Crystal & Symmetry & lab value & Theory & Result \\
\hline
In2PN & P-4m2 & - & PBE & lowest zone-centre optic mode frequency (negative when imaginary) 84.98 1/cm \\
BaSrTi$_{2}$O$_{6}$ (BST 50/50) & Cm, monoclinic & BaSrTi2O6 (alloy, Pm-3m): band gap 3.46 eV (film, optical absorption edge) & rVV10 & calculated band-gap energy 1.92 eV \\